Simulation summary

crystal & space group & case & theory & remark & result & lab value \\
\hline
ordered Ra$_{2}$SrSe$_{1.5}$S$_{1.5}$ & C2 & - & optB88-vdW & doubtful: it includes the strain energy of another functional's geometry & energy of formation -2.15 eV per atom & - \\
ordered Sc$_{0.6}$In$_{0.4}$N & I4/mmm & - & B3PW91 & - & calculated band gap 1.88 eV & - \\
MoSiGe & P3212 & at 6 GPa & GGA-PBEsol & - & calculated band gap 0.00 eV & - \\
fct iron platinum & - & 12 GPa & OFR2 & - & volume 12.9 Å³ per atom & FePt (P4/mmm) at ambient pressure: volume = 13.80 Å³/atom (diffraction) \\
ordered ZnS$_{0.25}$Se$_{0.5}$Te$_{0.25}$ & Pmm2 & - & MACE-MPA-0 (machine-learned potential) & - & bulk modulus 53 GPa & - \\
Mo$_{2}$CoP & Amm2 & - & SCAN+rVV10 & doubtful: it includes the strain energy of another functional's geometry & energy of formation -0.24 eV per atom & - \\
KIrTe$_{2}$ & P$\bar{3}$m1 & - & HSE & - & calculated band gap 1.56 eV & - \\
Ir$_{2}$ZnGe & Fm$\bar{3}$m & - & MACE-MPA-0 (machine-learned potential) & - & shear modulus (Hill average) 42.56 GPa; Young's modulus (Hill average) 120.3 GPa; elastic constant C11 259.1 GPa; elastic constant C12 218.7 GPa; elastic constant C44 69.77 GPa; Poisson's ratio (Hill average) 0.414 & - \\
BaHfAs$_{2}$ & R$\bar{3}$m & - & r²SCAN & - & volume 26.6 Å³ per atom & - \\
NaAg$_{4}$Br$_{5}$ & I4/mmm & biaxial ε$_{∥}$ = -0.8%, (001) plane & GGA-PBEsol & without LO-TO splitting & top optical phonon 190 cm⁻¹ & - \\
Zn4SSe3 & Cm & -1.5% biaxial strain in the (001) plane & r²SCAN & - & static permittivity 9.1 & - \\
YScO$_{4}$ & Cm & biaxial ε$_{∥}$ = +2%, (010) plane & r²SCAN+D3(BJ)-ATM & - & mean electronic relative permittivity 4.187; long-wavelength refractive index (mean over directions) 2.046 & - \\
NbPtGa & F$\bar{4}$3m & - & PET-OMAD-S (machine-learned potential) & - & longitudinal speed of sound in a polycrystal 4.793 km/s; transverse speed of sound in a polycrystal 2.442 km/s; elastic Debye temperature 310.7 K & - \\
Zr$_{3}$Co$_{4}$Ge$_{4}$ & Immm & biaxial ε$_{∥}$ = -0.8%, (001) plane & r²SCAN & - & lowest optical phonon at the zone centre (negative if imaginary) 101.4 cm⁻¹ & - \\
KIBr & C2/m & - & r²SCAN & - & volume 44.5 Å³ per atom & - \\
ordered Si$_{0.5}$Ge$_{0.25}$Sn$_{0.25}$ & P3m1 & biaxial ε$_{∥}$ = -2%, (10$\bar{1}$0) plane & r²SCAN & - & density of states within about 0.2 eV of the Fermi level 0.092 states/eV per atom; energy relative to the unstrained cell 10.55 meV/atom; mean in-plane stress, positive in tension -3.475 GPa & - \\
Sr$_{3}$PCl$_{3}$ & Pm$\bar{3}$m & - & r²SCAN & - & density 3.035 g/cm³; mean distance to the nearest neighbour 3.014 Å; lattice constant a 6.027 Å; mean distance from the Sr site to its 6 nearest neighbours 3.014 Å & - \\
ScGaAl & Pmma & - & v2-sregTM & - & calculated band gap 0.00 eV & - \\
ordered ZrS$_{1.5}$Te$_{0.5}$ & P3m1 & biaxial ε$_{∥}$ = +0.5%, (0001) plane & rVV10 & - & lowest optical phonon at the zone centre (negative if imaginary) 26.20 cm⁻¹ & - \\
TiRuAl$_{2}$ & F$\bar{4}$3m & - & HSE & - & volume 14.1 Å³ per atom & - \\
Y$_{8}$Si$_{5}$C & I$\bar{4}$ & - & optB88-vdW & doubtful: it includes the strain energy of another functional's geometry & energy of formation -0.69 eV per atom & - \\
HfSn$_{2}$PtS$_{8}$ & C2/m & biaxial ε$_{∥}$ = -1.5%, (100) plane & HSE & - & lowest optical phonon at the zone centre (negative if imaginary) -33.57 cm⁻¹ & - \\
GdAgO & P4/nmm & - & HSE & - & net moment 2.34 μB per atom & - \\
ordered Al$_{2}$Se$_{2.5}$S$_{0.5}$ & P1 & - & SOGGA & - & calculated band gap 1.89 eV & - \\
CoNiCu4 & P4/mmm & - & HSE & - & density of states within about 0.2 eV of the Fermi level 0.351 states/eV per atom; spin polarisation near the Fermi level -42.87 %; largest spin moment on one atom 2.290 μB & - \\
La$_{4}$S$_{2}$TeSeH$_{4}$ & C2/m & - & HSE12 & - & calculated band gap 2.97 eV & - \\
Si$_{2}$GeC & Cm & - & LDA & - & density of states within about 0.2 eV of the Fermi level 0.315 states/eV per atom; mean Fermi velocity 7.966 10⁵ m/s & - \\
LaCu$_{2}$Sn$_{3}$ & P6/mmm & - & HSEsol & without LO-TO splitting & top optical phonon 196 cm⁻¹ & - \\
SrHfN$_{2}$ & P4/nmm & lattice fixed to that of BaHfN$_{2}$ & GGA-PBEsol & - & lowest optical phonon at the zone centre (negative if imaginary) 44.22 cm⁻¹; mean electronic relative permittivity 6.772; long-wavelength refractive index (mean over directions) 2.602 & - \\
Ti$_{4}$RhPd & P4/mmm & - & GGA-PBEsol & - & elastic constant C33 203.8 GPa; elastic constant C44 96.38 GPa; Drude plasma energy (mean over directions) 3.816 eV; Drude plasma energy (in the basal plane) 4.203 eV; Drude plasma energy (along c) 2.892 eV; resistivity times mean free path, ρλ (mean over directions) 12.90 10⁻¹⁶ Ω m² & - \\
ordered Hg$_{0.25}$Cd$_{0.75}$S$_{0.25}$Te$_{0.75}$ & P3m1 & - & GGA-PBEsol & - & lowest optical phonon at the zone centre (negative if imaginary) 19.85 cm⁻¹ & - \\
Ti$_{2}$W$_{2}$Ru & I4/mmm & - & mBEEF & - & volume 15.0 Å³ per atom & - \\